We ran r²SCAN on TlAu2InTe4 [I222] and found that its mean atomic volume is 33.6 Å3/atom.
We ran r²SCAN on Al2HfTi2O9 [R-3c] and found that its mean atomic volume is 10.1 Å3/atom.
We ran r²SCAN on PbRe2O8 [P-3] and found that its mean atomic volume is 17.9 Å3/atom. In experiments on PbRe2O8 (P31m), the volume is 15.33 Å³/atom (diffraction).
When Mg3Al3N5 [R3m] is calculated with HSE06, the mean atomic volume is 11.1 Å3/atom.
When (NF4)(BF4) [P-43m] is calculated with r2SCAN+rVV10, the mean atomic volume is 11.6 Å3/atom.
When Be4TeSe3 [P-43m, No. 215] is calculated with r2SCAN+rVV10, the mean atomic volume is 18.4 Å3/atom.
We ran r2SCAN+rVV10 on MgInGaTe2Se2 [P1] and found that its mean atomic volume is 29.8 Å3/atom.
We ran PBEsol on In2BiTe [P4/mmm, No. 123] and found that its mean atomic volume is 29.5 Å3/atom.